PBE predicts that Ca2BiTaO6 (space group #87) has a conduction-band effective mass of 0.66 m_0.
PBEsol gives Ga5AlN5P (space group #156) (under 8 GPa pressure) an electronic density of states near the Fermi level (within about 0.4 eV) of 0.057 states/eV per atom.
PBE gives Cu2O (space group Pn-3m) a mean atomic volume of 13.2 Å³/atom. Experimentally, it has a volume of 12.96 Å³/atom (diffraction).
PET-MAD-S 1.6 (machine-learned potential) predicts that MgGa2GeN4 (space group #25) ((001) in-plane biaxial strain of +2%, no out-of-plane cell relaxation) has a lowest q = 0 optical phonon frequency ν_opt (minus sign if imaginary) of 147.1 cm⁻¹.
PBEsol predicts that GeSnSeTe (space group #123) (remark: doubtful: the gap is so narrow that the bands may be crossed or inverted) has a calculated Eg^dir of 0.086 eV.
optB88-vdW predicts that zinc-blende SiGe (space group #216) has a ΔHf of 0.03 eV per atom.
LDA predicts that rock-salt cesium chloride (space group #225) (same cell size and shape as CsBr) has a calculated band gap of 4.40 eV. As measured, unstrained CsCl (Pm-3m) has a band gap of 8.3 eV.
LDA predicts that dicalcium nitride (Ca2N) (space group #166) has a mean atomic volume of 21.9 Å³/atom. When it is measured, the volume is 24.02 Å³/atom (298 K, diffraction).
PET-OMAD-S (machine-learned potential) predicts that BaPbHf2O6 (space group #123) has a mean atomic volume of 14.1 Å³/atom.
r2SCAN predicts that KMgNiO6I (space group #149) (+2.4% biaxial strain parallel to (0001)) has a net magnetic moment μ of 0.20 μB/atom.
PBE gives PdPtCo2O4 (space group P2/m) (+2.25% biaxial strain in the (010) plane) a largest Pd–ligand distance in the first coordination shell of 2.066 Å and a strain perpendicular to the (010) plane of -1.683 %.
PBE predicts that IrCo3Si4 (space group #146) has a mean atomic volume of 11.6 Å³/atom.
r2SCAN+rVV10 predicts that ZrNb4TaN6 (space group P3m1) has an electronic density of states near the Fermi level (within about 0.4 eV) of 0.402 states/eV per atom.
PBE predicts that AuPd9In2 (space group #65) (under 6 GPa pressure) (remark: doubtful) has an electronic density of states near the Fermi level (within about 0.4 eV) of 0.776 states/eV per atom.
PBE gives titanium mononitride (TiN) (same cell size and shape as ZrN) an electronic density of states near the Fermi level (within about 0.2 eV) of 0.607 states/eV per atom, a mean carrier speed at the Fermi energy of 5.280 10⁵ m/s, an isotropic shear modulus μ (Hill approximation) of 77.85 GPa, an E_VRH of 178.6 GPa, an elastic stiffness c11 of 134.9 GPa and an elastic stiffness c12 of 59.15 GPa. Experimentally, unstrained TiN (cubic, Fm-3m) has a shear modulus of 192 GPa. Experimentally, unstrained TiN (rock-salt, Fm-3m) has a Young's modulus of 466 GPa.
PBEsol predicts that AsAlNSb (space group #160) has a lowest q = 0 optical phonon frequency ν_opt (minus sign if imaginary) of -90.53 cm⁻¹.
r2SCANh predicts that ε-molybdenum(VI) oxide has a calculated Eg^dir of 3.808 eV. As measured, MoO3 (orthorhombic alpha-MoO3, Pnma) has a smallest direct gap of 3.2 eV (nanostructure, diffuse reflectance spectroscopy).
HSEsol predicts that a 2D form of GeBi2Se2Te2 (remark: doubtful) has a CBM depth below vacuum of 5.69 eV.
HSE06@PBE predicts that Mg2HfZrO6 (space group Fm-3m) has a calculated Eg^dir of 2.225 eV.
AM05 gives Sr3Zr2TiO9 (space group Cmmm) a conduction-band effective mass of 0.65 m_0.
WC predicts that a 2D form of MoReS4 (in-plane strain: -1.6%, biaxial) has an electronic density of states near the Fermi level (within about 0.2 eV) of 0.493 states/eV per atom.
PET-MAD-S 1.6 (machine-learned potential) predicts that IrCuAl (space group #12) (under 2 GPa pressure) has a mean atomic volume of 13.1 Å³/atom.
PBEsol gives EuNb2O6 (space group #123) an a of 3.918 Å, a lattice constant c of 7.924 Å, a density ρ of 5.922 g/cm^3 and a mean NN distance of 2.038 Å.
HSE06 gives aluminum nitride (AlN) (space group #194) (NiAs-type input structure) a calculated band gap of 6.22 eV. In experiments on AlN (wurtzite, P63mc), the band gap is 6.28 eV (300 K).
PBE0@PBE predicts that GeSi5N8 (space group #6) (shear strain of +1.12% between the [001] and [010] directions) has a calculated band gap of 6.17 eV.
PBEsol gives Mg2Cd4S3Te3 (space group P3m1) a calculated band gap of 0.30 eV.
PBE predicts that rutile germania (+2.4% biaxial strain parallel to (001)) has a mean atomic volume of 10.1 Å³/atom. Measurements on unstrained GeO2 (P42/mnm) find a volume of 9.22 Å³/atom (diffraction).
PBE gives Ba2Hf2O5S (space group #139) (ε_[110] = -1.5%, uniaxial) a strain averaged over the two transverse directions of 0.377 %.
PBE gives MgHgCu (space group Imma) a ΔHf of -0.01 eV per atom.
PBEsol predicts that HfNbSi2C4 (space group #156) (ε_[0001] = +1.5%, uniaxial) has a strain averaged over the two transverse directions of -0.389 %.
GFN1-xTB (tight binding) predicts that InGa3N4 (space group Pm) (-2% uniaxial strain along [010]) has a strain energy Es of 2.171 meV per atom and an axial stress under uniaxial loading (tensile positive) of -2.540 GPa.
SCAN predicts that TiCoGe2 (space group #123) has an electronic density of states near the Fermi level (within about 0.2 eV) of 0.435 states/eV per atom, a mean carrier speed at the Fermi energy of 3.627 10⁵ m/s, a spin polarization near the Fermi level of -3.53 % and a maximum site-projected spin moment of 0.813 Bohr magnetons.